Simulation summary

DFT-r2SCAN run on TaB (space group Pnma) finished: atomic volume = 11 Å3/atom; vs expt.: TaB (Cmcm): volume 11.21 Å³/atom (diffraction)
SevenNet-l3i5 (machine-learned potential) run on Cu2Ti3O8 (space group C2/m) finished: arithmetic mean of the Voigt and Reuss shear moduli = 51.82 GPa, E_VRH = 134.9 GPa, Poisson's ratio νH in the Hill approximation = 0.302, longitudinal sound velocity vl (polycrystalline) = 6.381 km s⁻¹, S-wave velocity of the polycrystalline material = 3.399 km s⁻¹, ΘD (elastic) = 503.1 K
SevenNet-0 (machine-learned potential) run on SrB2PtO6 (space group R-3) finished: arithmetic mean of the Voigt and Reuss shear moduli = 41.76 GPa, E_VRH = 110.7 GPa, elastic tensor component C11 = 209.5 GPa, elastic tensor component C12 = 85.83 GPa, elastic tensor component C13 = 73.67 GPa, elastic tensor component C33 = 115.2 GPa
TASK run on Ag2MgZrSeS3 (space group Pm) finished: mh* (harmonic average over directions) = 0.547 m_0
DFT-PBEsol run on MgGeAl2In2Te8 (space group Cm) finished: heat of formation = -0.3 eV/atom
DFT-r2SCAN run on ordered Mg0.5Zn0.5PbTe2 (space group Pmm2) finished: heat of formation = -0.5 eV/atom
DFT-r2SCAN run on La2NiVO6 (space group R-3), under 3 GPa pressure finished: dilatation ΔV/V = -1.611 %
DFT-HSE06 run on Co3P (space group I-4) finished: D(E) averaged from about 0.4 eV below to about 0.4 eV above EF = 0.214 states/eV per atom, degree of spin polarisation around EF = -5.03 %, maximum local spin moment = 1.931 μB
vdW-DF run on Pt7Pb (space group Fm-3m), (110) plane strained biaxially by +2% (remark: doubtful: the average over energy may be far from the value at the Fermi level itself, and can even change the other way) finished: D(E) averaged from about 0.2 eV below to about 0.2 eV above EF = 1.167 states/eV per atom
HSE06+D3(BJ) run on C18H8N4Te2 (space group C2/m), +2% biaxial strain in the (001) plane finished: atomic volume = 11 Å3/atom
PBEsol+DMFT run on CdLa2MnO6 (space group R-3) finished: calculated energy band gap = 2.8 eV
SevenNet-0 (machine-learned potential) run on BaSrScHfO6 (space group F-43m) finished: wavenumber of the lowest-lying optical phonon at the Brillouin zone centre (negative if imaginary) = -112.7 cm-1